{"formula": "bct In", "xc": "PET-OMat-S (machine-learned potential)", "volume [Å³/atom]": 27.5, "lab value": "volume 25.49 Å³/atom (diffraction)"}
{"formula": "BiSbSe₃", "case": "V_Bi⁰ center in a sheet, 35-atom cell, μi = μi(pure element)", "xc": "revTPSS", "remark": "doubtful: it includes the strain energy of another functional's geometry", "formation energy [eV]": 3.05}
{"formula": "trigonal ordered In₀.₇₅Ga₀.₂₅Sb", "sg": "P3m1", "case": "Te_Sb center (site 3 of 4), x_Te = 6.25%", "xc": "PBE+D3", "density of states within about 0.4 eV of the Fermi level [states/eV per atom]": 0.106}
{"formula": "NaCl-type HfC", "case": "Hfᵢ⁰ center, Hf-rich environment, 32 atoms per supercell", "xc": "GGA-PBE", "formation energy [eV]": 10.31}
{"formula": "HfZr3O8", "sg": "P-4m2", "case": "Y substituting for Zr (site 1 of 2), 8.33% Y", "xc": "GGA-PBE", "net spin moment of the cell [μB]": 0.953, "largest spin moment on one atom [μB]": 0.044}
{"formula": "SiO2", "sg": "Pna21", "xc": "HSE", "computed band gap [eV]": 7.53, "lab value": "SiO2 (hexagonal, P3121): band gap 8.9 eV (direct)"}
{"formula": "NbN", "case": "(101̄0)-cut slab, thickness ~8 Å, Ta replacing the outermost Nb atoms", "xc": "DFT-LDA", "work function [eV]": 4.20}
{"formula": "rhombohedral AuGaS₂", "sg": "R3m", "xc": "PBE+D3(BJ)", "volume [Å³/atom]": 22.2}
{"formula": "tetragonal ordered Mg₀.₅Zn₀.₅O", "sg": "I4₁/amd", "xc": "DFT-LDA", "computed smallest direct gap [eV]": 3.138, "lab value": "Mg0.5Zn0.5O (alloy, P63mc): band gap 4.5 eV (film)"}
{"formula": "orthorhombic Cs₂Pt₃Se₄", "sg": "Fmmm", "xc": "MS2", "computed band gap [eV]": 1.51}
{"formula": "rhombohedral Sb (112̄0)", "sg": "R3̄m", "case": "slab thickness = 6.6 Å", "xc": "r²SCAN", "electron affinity [eV]": 4.44}
{"formula": "SiGe5N8", "sg": "Pm", "case": "neutral Ge vacancy (site 4 of 5), 28-atom cell", "xc": "GGA-PBEsol", "computed widest gap near the Fermi level [eV]": 1.722, "computed gap between filled and empty levels [eV]": 0.000}